PBE gives Li2TaNbO6 in R-3 (+1.6% uniaxial strain along [1-100]) (remark: doubtful) a mean electron mass of 0.62 electron masses.

MS2 predicts that an atomically thin sheet of WMo2S4TeSe (remark: doubtful) has an ionization potential of 5.38 eV.

PBE0@PBE predicts that RbH8InN4 in P4/n ((001) biaxial strain, ε = +0.75%) has a theoretical band gap of 4.56 eV.

LDA gives PbZnTe2 in I4/mcm a volume of 27.0 Å³ per atom.

PBE gives Ga3AlN4 in Pmc2_1 a volume of 11.5 Å³ per atom.

PET-OMat-S (machine-learned potential) gives AlBNP in P3m1 ((0001) biaxial strain, ε = -2%) an energy relative to the unstrained cell of 12.03 meV/atom and a mean in-plane stress, positive in tension of -8.435 GPa.

LDA predicts that an atomically thin sheet of Hf2ZrTiN4Br4 (in-plane εxx = εyy = +1.5%) (remark: doubtful) has an ionization potential of 6.64 eV.

PBE predicts that Ti2GeO6 in C222 (with the lattice vectors of Ti2SnO6) has a static permittivity of 8.9.

PBE+D3(BJ) predicts that MgZnO2 in P3m1 (P3m1 order with 12% unlike pairs) has a volume of 12.0 Å³ per atom.

PBEsol predicts that Sc2Y2AlN5 in R3m ((0001) biaxial strain, ε = +0.75%) has an energy relative to the unstrained cell of 1.693 meV/atom and a mean in-plane stress, positive in tension of 3.198 GPa.

PBE gives V9GaGe2 in Pmmm an energy of formation of -0.28 eV per atom.

PBE0@PBE predicts that Ge2SiN4 in P21/m (-0.75% biaxial strain in the (001) plane) has a theoretical band gap of 5.29 eV.

PBE+D3 gives PbGeO3 in R32 a mean electron mass of 0.56 electron masses.

LDA gives SnO in Fm-3m a volume of 15.7 Å³ per atom. When SnO (P4/nmm) is measured, the volume is 17.48 Å³/atom (diffraction).

LDA gives Ti3NiSi8 in Pm-3m a Poisson's ratio (Hill average) of 0.373, a longitudinal speed of sound in a polycrystal of 6.425 km/s, a transverse speed of sound in a polycrystal of 2.892 km/s and an elastic Debye temperature of 386.6 K.

SevenNet-l3i5 (machine-learned potential) gives ScInAlN3 in Imm2 (-0.5% uniaxial strain along [001]) a volume of 11.1 Å³ per atom.